Calculated properties

Crystal & Symmetry & observed & Method & Remark & Result \\
\hline
NaCl-type terbium(III) nitride & - & - & DFT-HSE06 & 4f levels left out & computed smallest direct gap 1.11 eV \\
CrSi2N4 & P63/mmc & - & DFT-HSE06 & - & computed smallest direct gap 0.94 eV \\
Cs3AuC4 & Pmmm & - & DFT-HSE06 & - & computed smallest direct gap 3.24 eV; ρ 4.13 g/cm^3; energy above the convex hull of competing phases 355 meV per atom \\
Sr2Fe2O5 & Fmmm & Sr2Fe2O5 (Ima2): band gap 2.0 eV (film, optical transmission edge) & r²SCAN+U & - & computed smallest direct gap 2.28 eV \\
chalcopyrite-type LiPN$_{2}$ & - & - & DFT-HSE06 & - & computed smallest direct gap 6.01 eV \\
Cs$_{2}$CaCl$_{4}$ & I4/mmm & - & DFT-HSE06 & - & computed smallest direct gap 6.53 eV \\
Na$_{4}$Sr$_{2}$O(PO$_{4}$)$_{2}$ & I4/mmm & - & DFT-HSE06 & - & computed smallest direct gap 5.43 eV \\
Fe$_{2}$O$_{3}$ (diiron trioxide) & P4$_{2}$/ncm & Fe2O3 (corundum, R-3c): smallest direct gap 2.58 eV (photoelectrochemical spectral response) & r²SCAN+U & - & computed smallest direct gap 2.80 eV \\
Ca$_{2}$EuWO$_{6}$ & R3 & - & DFT-r2SCAN & - & computed smallest direct gap 0.34 eV \\
kuznetsovite (Hg$_{3}$(AsO$_{4}$)Cl) & - & - & DFT-HSE06 & - & computed smallest direct gap 3.46 eV \\
HgCd3Te4 & P-43m & Cd0.75Hg0.25Te (alloy, F-43m): optical gap 1.03 eV (film, electrodeposited, annealed at 300 C, optical absorption), optical gap 1.15 eV (film, electrodeposited as x = 0.72, annealed at 300 C with Hg loss, optical absorption) & HSEsol & - & computed smallest direct gap 1.07 eV; computed SOC-corrected band gap 0.76 eV; ρ 6.41 g/cm^3; energy above the convex hull of competing phases 3 meV per atom \\
Rb$_{2}$AgScCl$_{6}$ & Fm$\bar{3}$m & - & DFT-HSE06 & - & computed smallest direct gap 4.82 eV \\
RbLi2F3 & I4/mmm & - & r²SCAN0 & - & computed smallest direct gap 11.14 eV; ρ 3.64 g/cm^3; energy above the convex hull of competing phases 19 meV per atom \\
ScWO4 & C2/m & - & r²SCANh & - & computed smallest direct gap 1.18 eV; ρ 6.08 g/cm^3; energy above the convex hull of competing phases 82 meV per atom \\
KAgV$_{2}$O$_{6}$ & C2/c & - & r²SCAN+U & - & computed smallest direct gap 2.30 eV \\
Cr2V3Se6 & C2/m & - & DFT-HSE06 & - & computed smallest direct gap 1.25 eV \\
PtBrCl & P$\bar{1}$ & - & DFT-HSE06 & - & computed smallest direct gap 2.43 eV \\
TaNbO$_{5}$ & Cc & - & r²SCAN+rVV10 & - & computed smallest direct gap 3.48 eV \\
Cu$_{2}$Be$_{7}$Te$_{8}$ & Imm2 & - & DFT-HSE06 & - & computed smallest direct gap 1.46 eV \\
Cs2PdCl4 & P4/mmm & density 3.39 g/cm³ (tetragonal) & HSEsol & - & computed smallest direct gap 3.45 eV; ρ 3.36 g/cm^3; energy above the convex hull of competing phases -43 meV per atom \\
CsRbSe & I4/m & - & DFT-HSE06 & - & computed smallest direct gap 2.53 eV \\
RbYbI$_{3}$ & Pnma & - & DFT-HSE06 & - & computed smallest direct gap 3.25 eV \\
Ca3S2Br2 & I4/mmm & - & vdW-DF-cx & - & computed smallest direct gap 2.98 eV \\
Ca$_{2}$TiF$_{6}$ & I4/mmm & - & DFT-HSE06 & - & computed smallest direct gap 3.48 eV \\